Calculated properties

AuAlV2O7 (C2) | GGA-PBEsol | calculated widest gap near the Fermi level: 1.640 eV | calculated gap between filled and empty levels: 1.640 eV
alpha-quartz SiO2 (P3121, No. 152) | r²SCAN | calculated widest gap near the Fermi level: 6.587 eV | calculated gap between filled and empty levels: 6.587 eV [experiment: band gap 9.0 eV (quartz, approximate)]
Mg3CdZn4O8 (Pm, No. 6) | HSE06@PBE | calculated widest gap near the Fermi level: 3.027 eV | calculated gap between filled and empty levels: 3.027 eV
Nb2O5 (Pbam, No. 55), N_O (site 2 of 3), substitution level 1/20 | HSE06@PBE (remark: doubtful) | calculated widest gap near the Fermi level: 1.933 eV [experiment: undoped Nb2O5 (amorphous): band gap 3.4 eV]
Rb2AgSb (Cmcm, No. 63), Mg_Ag, 12.5% Mg doping | HSE | calculated widest gap near the Fermi level: 1.243 eV | calculated gap between filled and empty levels: 0.000 eV | net spin moment of the cell: 1 μB | largest spin moment on one atom: 0.029 μB
YAgO2 (P63/mmc) | vdW-DF-C09 | calculated widest gap near the Fermi level: 2.649 eV | calculated gap between filled and empty levels: 2.649 eV
Li4AgF5 (C2/m, No. 12), neutral V_Li (5-fold site), 30 atoms/cell | PBE0 | calculated widest gap near the Fermi level: 4.039 eV | calculated gap between filled and empty levels: 1.075 eV | net spin moment of the cell: 1 μB | largest spin moment on one atom: 0.299 μB
zincblende ZnS, N_S, substitution level 1/16 | GGA-PBEsol | calculated widest gap near the Fermi level: 1.996 eV | calculated gap between filled and empty levels: 0.000 eV [experiment: undoped ZnS (zinc blende, F-43m): band gap 3.7 eV]
MnV2O6 (C2/m), neutral O vacancy (site 3 of 3), 27-atom cell | LDA | calculated widest gap near the Fermi level: 0.529 eV | calculated gap between filled and empty levels: 0.529 eV [experiment: undoped MnV2O6 (C2/m): band gap 1.31 eV (powder, diffuse reflectance)]
Ga8Se5S3 (P3m1, No. 156) | LDA | calculated widest gap near the Fermi level: 0.727 eV | calculated gap between filled and empty levels: 0.727 eV
Sn3GeO8 (Immm), neutral O vacancy (site 2 of 3), 24-atom cell | HSE06@PBE | calculated widest gap near the Fermi level: 1.574 eV | calculated gap between filled and empty levels: 1.574 eV
In5AlN6 (P3m1, No. 156), neutral Al_i, 36 atoms/cell | r2SCAN+D3(BJ) | calculated widest gap near the Fermi level: 0.588 eV | calculated gap between filled and empty levels: 0.000 eV
BiSbSe2Te, sheet | HSE06@PBE | calculated widest gap near the Fermi level: 1.382 eV | calculated gap between filled and empty levels: 1.382 eV
RbLiTa2O6 (Pmm2, No. 25), F_O (next to 2 Ta), 16.7% F doping | GGA-PBE | calculated widest gap near the Fermi level: 2.241 eV | calculated gap between filled and empty levels: 0.000 eV
BiSb3Se4Te2, Br_Se (site 4 of 4) in a sheet, substitution level 1/8 | HSE | calculated widest gap near the Fermi level: 0.993 eV | calculated gap between filled and empty levels: 0.000 eV
B2PAs (P-4m2, No. 115), neutral H_i, 32 atoms/cell | LDA (remark: doubtful: the moment doesn't fit the electron count, so bands are partly filled on this k-mesh) | calculated widest gap near the Fermi level: 0.314 eV | calculated gap between filled and empty levels: 0.000 eV
Sb2Se2Te (R3m), I substituting for Te, under -1% of biaxial strain in the (0001) plane, 25% I | GGA-PBE | calculated widest gap near the Fermi level: 0.287 eV | calculated gap between filled and empty levels: 0.000 eV
Ga4As3P (P-43m, No. 215), neutral H_i, 32 atoms/cell | PW91 | calculated widest gap near the Fermi level: 0.453 eV | calculated gap between filled and empty levels: 0.000 eV [experiment: Ga4As3P (alloy, F-43m): band gap 1.72 eV (film, photoluminescence)]
SnBiSbTe4, sheet | r²SCAN | calculated widest gap near the Fermi level: 0.923 eV | calculated gap between filled and empty levels: 0.923 eV
Al2AsSb (P-4m2), Cd substituting for Al, 1 in 16 | GGA-PBEsol | calculated widest gap near the Fermi level: 0.477 eV | calculated gap between filled and empty levels: 0.000 eV
SnSiO4 (P2), neutral Sn vacancy (site 1 of 2), 36-atom cell | r²SCAN | calculated widest gap near the Fermi level: 2.440 eV | calculated gap between filled and empty levels: 0.000 eV
Mg3Zn2O5 (I4/mmm, No. 139) | rVV10 | calculated widest gap near the Fermi level: 2.186 eV | calculated gap between filled and empty levels: 2.186 eV
KNaLi2Te2 (Pmma), neutral K vacancy, 24-atom cell | AM05 | calculated widest gap near the Fermi level: 2.111 eV | calculated gap between filled and empty levels: 0.000 eV
Hf3TiO8 (I-42m, No. 121) | GGA-PBE | calculated widest gap near the Fermi level: 3.405 eV | calculated gap between filled and empty levels: 3.405 eV